SevenNet-0+D3(BJ) (machine-learned potential) predicts that AlInO₃ [R3c, rhombohedral] has a volume per atom of 10.3 Å^3/atom.

PBEsol gives HgCd₂Se₂S [P3m1, trigonal] a volume per atom of 27.2 Å^3/atom.

PET-MAD-S 1.6 (machine-learned potential) gives Tl [P6₃/mmc, hexagonal] a volume per atom of 30.1 Å^3/atom. When it is measured, the volume is 28.04 Å³/atom (5 K, diffraction).

PET-OMAD-S (machine-learned potential) predicts that Ag₄Na₂S₃ [C2/m, monoclinic] has a volume per atom of 19.6 Å^3/atom.

PBE gives zinc-blende GaSb [F-43m] a volume per atom of 30.0 Å^3/atom.

LDA predicts that Ge [Ia-3] has a volume per atom of 20.4 Å^3/atom. As measured, Ge (Fd-3m) has a volume of 22.64 Å³/atom (298 K, diffraction).

PET-MAD-S 1.6+D3(BJ) (machine-learned potential) predicts that CdZnF₄ [Cmmm, orthorhombic] has a volume per atom of 13.2 Å^3/atom.

PET-OMat-S (machine-learned potential) predicts that CdMg₂C₃N₆ [C2/m, monoclinic] has a volume per atom of 12.0 Å^3/atom.

PET-OMAD-S (machine-learned potential) predicts that Hf₄CN₃ [Pm3̄m, cubic] has a volume per atom of 11.6 Å^3/atom.

PBEsol predicts that AlGa₄As₅ [I4̄, tetragonal] has a volume per atom of 23.0 Å^3/atom.

PBEsol gives roquesite (InCuS₂) a volume per atom of 20.8 Å^3/atom. Measurements on it find a volume of 21.04 Å³/atom (diffraction).

PET-OMat-S (machine-learned potential) gives Ga₂InScN₄ [Pm, monoclinic] a volume per atom of 13.5 Å^3/atom.